Computed values

Calculations on Pt1 S2 (P-3m1) ((0001)-plane biaxial strain: +1.6%, cell clamped out of plane) with LDA yield a lowest ω<sub>opt</sub>(Γ) (< 0 if imaginary) of 287.4 cm^-1. Calculations on NASICON-type RbSn<sub>2</sub>P<sub>3</sub>O<sub>12</sub> (ε_[0001] = +0.8%, uniaxial) with r²SCAN yield a volume of 13.5 A^3/atom. Measurements on unstrained RbSn2P3O12 (R-3) find a volume of 13.39 Å³/atom (293 K, diffraction).